Computed values

## AlInPAs (P3m1)
r2SCAN results
directional harmonic mean hole mass ⟨1/m_h*⟩⁻¹: 0.237 m₀

## C8H14O4 (P1), -0.5% biaxial strain in the (010) plane
r2SCAN+D3(BJ) results
remark: doubtful
effective mass of electrons: 6.71 m₀

## Ruddlesden-Popper dibarium stannate (I4/mmm)
PBEsol results
onset of the high-absorption region (α ≥ 10/μm): 4.018 eV
reflectance (589 nm): 14.30 %
n(589 nm): 2.216
optical constant k at λ = 589 nm: 0.000
n(193 nm): 2.320
optical constant k at λ = 193 nm: 1.065

## diiron silicide (P-3m1), +0.5% (0001) biaxial strain
PBEsol results
unit cell dimension a: 3.904 Å
c-axis lattice parameter: 4.763 Å
density ρ: 7.384 g/cm3
mean nearest-neighbor separation: 2.363 Å
minimum distance from Fe to its nearest neighbors: 2.354 Å
first-shell Fe bond distance (max.): 2.411 Å
expt.: unstrained Fe2Si (P-3m1): a = 3.978, c = 5.069 Å (single crystal, single-crystal X-ray diffraction); unstrained Fe2Si (phase not stated): density 7 g/cm³